Simulation summary

formula; space group; system; experiment; method; remark; V/N [Å³/atom]
Nb5In; No. 123; (001) in-plane biaxial strain of +3.6%; -; r2SCAN meta-GGA; -; 19.3
zinc-blende BP; F-43m; -; volume = 11.68 Å³/atom (diffraction); CHGNet 0.3.0 (machine-learned potential); -; 11.7
SnGe; No. 156; -; -; HSE12s; -; 28.9
KAuO2; Cmcm; +0.75% biaxial strain in the (001) plane; unstrained KAuO2 (Pmmm): volume = 15.75 Å³/atom (diffraction); optB88-vdW; -; 19.4
Ga3Al2N4Sb; R3m; -; -; OFR2; -; 14.0
AgCuIn; I4mm; -; -; r2SCAN meta-GGA; doubtful: it relaxed to a cell whose proportions differ from the given one's by over 8%; 16.8
CsBiSeS; Cm; -; -; DFT (PBEsol); -; 31.4
BeGaAlTe4; No. 82; (001) in-plane biaxial strain of +1.6%; -; HSE06 hybrid DFT; -; 29.4
TiAg; Pmma; +1.2% biaxial strain in the (010) plane; unstrained TiAg (P4/mmm): volume = 17.17 Å³/atom (diffraction); r2SCAN meta-GGA; -; 17.3
AgBiSeF2; Cmcm; -; -; r2SCAN meta-GGA; -; 21.7
FrRuF6; No. 166; -; -; HSE06 hybrid DFT; -; 20.4
KGaGeSe4; No. 82; -; -; HSE06 hybrid DFT; -; 30.4
A15 triniobium tin; No. 223; -; volume = 18.64 Å³/atom (diffraction); PET-OMAD-S (machine-learned potential); -; 18.2
In3GaS4Te2; Cm; -; -; r2SCAN meta-GGA; -; 30.7
Mg4ZnO5; No. 166; -; -; DFT (PBEsol); -; 9.4
YIn2GaN4; Pmm2; -; -; DFT-LDA; -; 14.5
Sr2Cu2CoO2S2; I4/mmm; -; volume = 15.68 Å³/atom (diffraction); vdW-DF; -; 16.8
Sc2Sn2O7; No. 12; -; -; DFT (PBEsol); -; 14.3
chalcopyrite copper gallium disulfide; No. 122; -; volume = 18.75 Å³/atom (diffraction); r2SCAN meta-GGA; -; 18.6
Li9NSe3; No. 221; -; -; HSE06 hybrid DFT; -; 14.1
Fe4AsP; No. 74; -; -; r2SCAN meta-GGA; not the ground state; 12.4
BaBO3; P1; -; -; MACE-MPA-0 (machine-learned potential); -; 16.6
MgAl2O4; Cmcm; +0.75% uniaxial strain along [100]; unstrained MgAl2O4 (Fd-3m): volume = 9.42 Å³/atom (diffraction); OFR2; -; 8.6
InAlBSb3; No. 156; -; -; r2SCAN meta-GGA; -; 27.5
NaBa2O6I; No. 225; -; -; HSE06 hybrid DFT; -; 14.5
Ag3Sb11; No. 8; -; -; PET-OMat-S (machine-learned potential); -; 34.4
Ag3Si; No. 12; -; -; HSE06 hybrid DFT; -; 16.9
wurtzite BeS; P63mc; at 3 GPa; -; PET-OMat-S (machine-learned potential); -; 14.1
Sc2S; No. 164; +1.2% uniaxial deformation along [1-100]; -; WC; -; 20.2
zinc-blende GaN; F-43m; +2.4% biaxial strain in the (110) plane; unstrained GaN (P63mc): volume = 11.52 Å³/atom (diffraction); r2SCAN meta-GGA; -; 11.8
Cs4ZnSb2; R-3m; -; -; r2SCAN meta-GGA; -; 53.5
CaF2 (calcium fluoride); No. 136; -; CaF2 (Fm-3m): volume = 13.58 Å³/atom (diffraction); AM05; -; 16.0